{"formula": "SrMn3Ni4O12", "sg": "Im-3", "xc": "r2SCAN meta-GGA", "magnetic moment [μB per atom]": 0.75}
{"formula": "WTiLi₂O₆", "sg": "P4/m, #83", "xc": "r2SCAN+rVV10", "ΔE_f [eV atom⁻¹]": -2.60}
{"formula": "SrBaOTe", "sg": "P4/mmm, #123", "xc": "GW (G0W0@PBE)", "calculated lowest direct bandgap [eV]": 2.053}
{"formula": "TaRbCs₂O₈", "sg": "I4̄2m, #121", "case": "+2% biaxial strain parallel to (001)", "xc": "DFT-LDA", "lattice strain perpendicular to the (001) planes [%]": -1.246}
{"formula": "ordered Sc₀.₅In₀.₅N", "sg": "P3m1, #156", "xc": "GW (G0W0@PBEsol)", "calculated band gap [eV]": 2.24}
{"formula": "MgH₄As₂O₈", "sg": "P1̄, #2", "xc": "DFT (PBE)", "effective mass of electrons [m_0]": 0.55}
{"formula": "hexagonal La2O3", "sg": "P-3m1", "lab value": "La2O3 (Ia-3): volume 18.62 Å³/atom (diffraction)", "xc": "revPBE", "V/N [Å^3/atom]": 17.0}
{"formula": "In3PSb2", "sg": "Imm2", "case": "+1.5% uniaxial strain along [100]", "xc": "DFT (PBEsol)", "E_strain [meV atom⁻¹]": 1.337, "tension-positive uniaxial stress [GPa]": 0.925}
{"formula": "ζ′-GaAg₂", "case": "+1% biaxial strain parallel to (0001)", "xc": "PET-OMat-S (machine-learned potential)", "E_strain [meV atom⁻¹]": 1.503, "avg. in-plane stress (+ = tension) [GPa]": 1.391}
{"formula": "Sn₄Cu₃Pt", "sg": "P2/m, #10", "xc": "DFT (PBEsol)", "V/N [Å^3/atom]": 18.8}
{"formula": "Ruddlesden-Popper SnSr₂O₄", "sg": "I4/mmm, #139", "case": "4 GPa", "xc": "rigid-ion Morse (force field)", "V/N [Å^3/atom]": 14.5}
{"formula": "Ge3Si", "sg": "P-3m1", "case": "-0.8% uniaxial strain along [0001]", "xc": "HSE06 hybrid DFT", "calculated lowest direct bandgap [eV]": 0.766}
{"formula": "ZrSnS2Se2", "sg": "P3m1", "case": "-1% uniaxial strain along [1-100]", "xc": "DFT-LDA", "calculated lowest direct bandgap [eV]": 1.076}
{"formula": "ZrO2", "sg": "P42/nmc", "case": "-2.25% uniaxial strain along [110], other dimensions held", "xc": "DFT (PBE)", "E_strain [meV atom⁻¹]": 8.322, "tension-positive uniaxial stress [GPa]": -10.25}
{"formula": "2H-GaCuO₂", "sg": "P6₃/mmc, #194", "xc": "DFT (PBEsol)", "lowest ω_opt(Γ) (< 0 if imaginary) [cm^-1]": 54.28, "mean high-frequency relative permittivity": 5.932, "n_avg (long-wavelength limit, mean over directions)": 2.436}
{"formula": "SnInAg", "sg": "Cm, #8", "case": "constrained to the CuInSn lattice", "xc": "WC", "N(E) within ~0.2 eV of E_F [states/eV per atom]": 0.328, "⟨v_F⟩ [10⁵ m/s]": 11.33}
{"formula": "Nb₃WSe₇Te", "sg": "P3m1, #156", "case": "+1.5% biaxial (0001) strain at constant perpendicular cell length", "xc": "PBE+D3(BJ)", "remark": "doubtful", "N(E) within ~0.4 eV of E_F [states/eV per atom]": 0.590}
{"formula": "Sn₂AuCo₅", "sg": "Amm2, #38", "xc": "DFT (PBEsol)", "V/N [Å^3/atom]": 13.3}
{"formula": "CdBaPF", "sg": "P4/nmm, #129", "xc": "DFT (PBE)", "remark": "doubtful", "ε_s": 20.4}
{"formula": "TiZrSrBaO₆", "sg": "Pmm2, #25", "case": "uniaxial strain ε = +1.5% along [001]", "xc": "DFT (PBE)", "E_strain [meV atom⁻¹]": 1.042, "tension-positive uniaxial stress [GPa]": 1.697}
{"formula": "CrAu4", "sg": "I4/m", "case": "-1% uniaxial strain along [100]", "xc": "MACE-MPA-0 (machine-learned potential)", "V/N [Å^3/atom]": 17.5}
{"formula": "TiZrHf₂N₄", "sg": "R3m, #160", "case": "+1.5% [112̄0] uniaxial strain, lateral dimensions fixed", "xc": "DFT (PBEsol)", "avg. NN distance r_NN [Å]": 2.203, "min. Zr–1NN distance [Å]": 2.249, "longest center-to-vertex distance in the Zr coordination polyhedron [Å]": 2.297}
{"formula": "ordered In₀.₅Ga₀.₅S", "sg": "P3̄m1, #164", "case": "+1.5% biaxial strain parallel to (0001)", "xc": "r2SCAN+D3(BJ)", "calculated lowest direct bandgap [eV]": 1.115}
{"formula": "Sn₂CdMgO₆", "sg": "R3, #146", "xc": "MACE-MPA-0 (machine-learned potential)", "c44 [GPa]": 42.41, "polycrystalline Poisson's ratio ν (Hill average)": 0.316, "polycrystalline longitudinal sound velocity [km s⁻¹]": 5.794, "isotropic aggregate V_S [km s⁻¹]": 3.009, "Θ_D (elastic) [K]": 431.8}
{"formula": "antifluorite Rb₂S", "xc": "GW (G0W0@LDA)", "calculated lowest direct bandgap [eV]": 3.858}
{"formula": "MoZrN₂", "sg": "P6̄m2, #187", "xc": "DFT (PBE)", "ΔE_f [eV atom⁻¹]": -0.86}
{"formula": "rutile-type RuO₂", "case": "-3.6% biaxial strain parallel to (001)", "xc": "DFT (PBE)", "N(E) within ~0.2 eV of E_F [states/eV per atom]": 0.502}
{"formula": "InSc₂Y₂N₅", "sg": "R3m, #160", "xc": "r2SCAN meta-GGA", "ΔE_f [eV atom⁻¹]": -1.64}
{"formula": "TaNiAl2", "sg": "I4/mmm", "xc": "SCAN", "V/N [Å^3/atom]": 14.2}
{"formula": "B₂AlAsSb₂", "sg": "P3m1, #156", "xc": "r2SCAN meta-GGA", "incompressibility [GPa]": 90}
{"formula": "ZrTi₂N₃", "sg": "I4/mmm, #139", "xc": "revTPSS", "N(E) within ~0.2 eV of E_F [states/eV per atom]": 0.379}
{"formula": "BaFCl", "sg": "P4/nmm, #129", "lab value": "volume 23.25 Å³/atom (diffraction)", "xc": "r2SCAN meta-GGA", "V/N [Å^3/atom]": 23.3}